PET-MAD-S 1.6 (machine-learned potential) run on LiAg (P4/mmm) finished: cell volume per atom = 15.6 Å^3/atom [measured: LiAg (Pm-3m): volume = 15.90 Å³/atom (diffraction)]
DFT (PBE) run on GaScO3(001) (C2/m), film thickness 11.7 Å finished: mean nearest-neighbour (NN) spacing = 1.892 Å, height difference between the highest and lowest nuclei in the film = 10.59 Å, shortest interatomic distance d_min = 1.822 Å
r2SCAN+D3(BJ) run on copper monoselenide (CuSe) (P4/nmm), nanosheet, 2-layer stack finished: WF = 5.78 eV
rev-vdW-DF2 run on Ag3Pt (Pm-3m) finished: DOS within ~0.4 eV of E_F = 0.295 states/eV per atom, mixing enthalpy (reference states: Ag and Pt, both in space group Fm-3m) = 25.00 meV/atom
HSE06@PBE run on orthorhombic barium dichloride(010), film thickness 7.1 Å finished: EA = 1.85 eV
PBE+D3(BJ) run on ordered GeSe0.5S1.5 (Cm) finished: density ρ = 3.397 g/cm³, mean nearest-neighbour (NN) spacing = 2.269 Å, unit cell dimension a = 10.72 Å, b lattice parameter = 5.933 Å, lattice parameter c = 5.832 Å, conventional-cell β = 122.4 deg
SevenNet-0 (machine-learned potential) run on TaNbN(11-20) (P3m1), film thickness 7.7 Å finished: specific surface energy = 2.13 J/m2
DFT (PBEsol) run on HfZrSe3Te (Pm), nanosheet, 3-layer stack (remark: doubtful) finished: DOS within ~0.2 eV of E_F = 0.139 states/eV per atom
DFT (r2SCAN) run on InAl2N3 (P3m1), (11-20) surface, 4.9 Å film finished: IP = 5.11 eV
DFT-LDA run on ordered CdS0.5Se0.5 (P3m1) finished: theoretical band gap E_g = 0.54 eV
DFT (PBE) run on zinc blende gallium(III) arsenide finished: theoretical band gap E_g = 0.16 eV [measured: band gap = 1.42 eV (zincblende, 300 K, spectroscopic ellipsometry)]
DFT (r2SCAN) run on ScNbAlGaSb2 (Cm) finished: DOS within ~0.4 eV of E_F = 0.357 states/eV per atom
DFT (r2SCAN) run on hafnium germanate (HfGeO4) (Cmmm) finished: formation energy from the elements = -2.71 eV per atom
rVV10 run on CoB (Pnma), (100) surface, 7.6 Å film finished: DOS within ~0.2 eV of E_F = 0.711 states/eV per atom
rev-vdW-DF2 run on ZrPtP2F2 (Pm), nanosheet, 1-layer-thick film (remark: doubtful) finished: WF = 4.99 eV
DFT (PBE) run on La5YO9 (Cm), neutral La vacancy (site 1 of 5), 45-atom cell, from the pure elements (remark: doubtful: it includes the strain energy of another functional's geometry) finished: defect formation enthalpy ΔH_f = 12.13 eV
DFT (PBE) run on CuPt-ordered Ga2PAs (R3m) finished: theoretical widest gap in the density of states around E_F = 0.674 eV, theoretical HOMO-LUMO gap = 0.674 eV [measured: GaP0.5As0.5 (alloy, F-43m): band gap = 2.05 eV]
PBE+D3(BJ) run on ordered MgI1.25Br0.75 (Cm) finished: cell volume per atom = 31.1 Å^3/atom
DFT (PBEsol) run on InBP2 (R3m), substitutional Ge impurity at the In site, 1 in every 7 substituted finished: unit cell dimension a = 3.595 Å, lattice parameter c = 18.77 Å, average bond length at the dopant site (4 nearest neighbors) = 2.335 Å, relative change in volume per atom = -2.039 %
PET-OMat-S+D3(BJ) (machine-learned potential) run on WSeS (Cm) finished: maximum phonon frequency at Γ (simulation cell) = 410.6 cm^-1, E_mix (ref. WS2 and WSe2, both R3m) = -4.605 meV/atom
DFT (PBE) run on Ru2CoSn(110) (Fm-3m), film thickness 6.5 Å finished: net magnetic moment μ = 0.50 μ_B/atom
LAK run on PdRuIrNiSi8 (P2/m) (remark: doubtful: it includes the strain energy of another functional's geometry) finished: E_mix (ref. Ru2IrNiSi8 and Pd2IrNiSi8, both P2/m) = -17.55 meV/atom
DFT (r2SCAN) run on hcp ruthenium metal (P6_3/mmc) finished: DOS within ~0.4 eV of E_F = 0.783 states/eV per atom
DFT (r2SCAN) run on In2PSb (R3m) finished: unit cell dimension a = 4.402 Å, lattice parameter c = 21.68 Å